Simulation summary

Crystal & Symmetry & Case & Method & Remark & Result & observed \\
\hline
Ni2GeSb & P-6m2 & - & hybrid DFT (HSE06) & doubtful & N(E) within ~0.2 eV of E$_F$ 0.287 states/eV per atom & - \\
Br & I4/m & - & CHGNet 0.3.0+D3(BJ) (machine-learned potential) & doubtful: it relaxed to a cell whose proportions differ from the given one's by over 8%; without LO-TO splitting & top zone-centre optical mode 279 cm-1 & Br (Cmce): highest zone-centre phonon 302 cm⁻¹ (Raman spectroscopy) \\
monoclinic Al$_2$In$_2$N$_3$P & Cm, No. 8 & - & PET-MAD-S 1.6 (machine-learned potential) & - & frequency of the lowest Γ-point optical mode (negative values denote imaginary frequencies) 92.99 cm-1 & - \\
trigonal RhAgK$_2$H$_6$ & P-3m1, No. 164 & cell parameters taken from Rb$_2$AgRhH$_6$ & PET-OMAD-S (machine-learned potential) & without LO-TO splitting & top zone-centre optical mode 1824 cm-1 & - \\
tetragonal GaZn$_2$PN$_4$ & I-4, No. 82 & - & DFT (r2SCAN) & - & length of lattice vector a 4.474 Å; lattice constant c 8.480 Å; calculated density 5.625 g/cm^3; mean nearest-neighbour distance 1.785 Å & - \\
rhombohedral OsFrF$_6$ & R-3m, No. 166 & (10-10) biaxial strain, ε = -1% & DFT (r2SCAN) & - & net spin moment 0.38 μB/atom & - \\
tetragonal Ga$_5$PdSc & P4/mmm, No. 123 & - & HISS & - & V/N 17.1 Å³ per atom & - \\
Gd3AlC & Pm-3m & -1.2% biaxial strain in the (001) plane & DFT (r2SCAN) & - & V/N 23.6 Å³ per atom & - \\
orthorhombic SnS$_2$ & Pna2$_1$, No. 33 & - & DFT (r2SCAN) & - & static dielectric constant κ 8.8 & SnS2 (P-3m1): static permittivity 17.8 (in the basal plane, infrared reflectivity) \\
rhombohedral SnSb$_2$Te$_4$ & R-3m, No. 166 & (0001) biaxial strain, ε = +1.2% & rVV10 & - & frequency of the lowest Γ-point optical mode (negative values denote imaginary frequencies) 24.13 cm-1 & - \\
InYTe2 & R3m & - & DFT (PBEsol) & - & elastic constant C$_{44}$ 22.61 GPa; Poisson's ratio (Voigt–Reuss–Hill average) 0.257; isotropic aggregate V$_P$ 3.122 km s⁻¹; S-wave velocity of the polycrystalline material 1.786 km s⁻¹; elastic Debye temperature θ$_D$ 185.4 K & - \\
orthorhombic In$_2$Sc$_2$LaN$_5$ & Imm2, No. 44 & - & DFT (r2SCAN) & - & heat of formation -1.05 eV/atom & - \\